Ba(ClO3)2·H2O (C2/c): calculated and measured properties

Density. Calculations give 3.25 g/cm³ with r2SCAN and 3.34 g/cm³ with r2SCAN+rVV10. Experiment gives 3.18 g/cm³ (monoclinic, 298 K), 3.179 g/cm³ and 3.2 g/cm³.

Volume. Calculations give 13.35 Å³/atom with r2SCAN+rVV10 and 13.73 Å³/atom with r2SCAN. Experiment gives 13.44 Å³/atom (diffraction) and 13.68 Å³/atom (diffraction).

Formation energy. Calculations give -0.963 eV/atom with r2SCAN+D4, -0.982 eV/atom with r2SCAN+rVV10, -0.954 eV/atom with PBEsol, -1.043 eV/atom with MACE-MPA-0 (machine-learned potential), -0.831 eV/atom with HSE06, -0.85 eV/atom with the RPA on formation and cohesion (on r2SCAN's orbitals) and -0.921 eV/atom with r2SCAN. Experiment gives -1066 kJ/mol for Ba(ClO3)2(H2O), or -0.9207 eV/atom (formation enthalpy, 298.15 K).

Highest zone-center phonon (calculated without LO-TO splitting). Calculations give 3717 cm⁻¹ with r2SCAN. Measurements give 3582 cm⁻¹ (90 K, vibrational spectroscopy).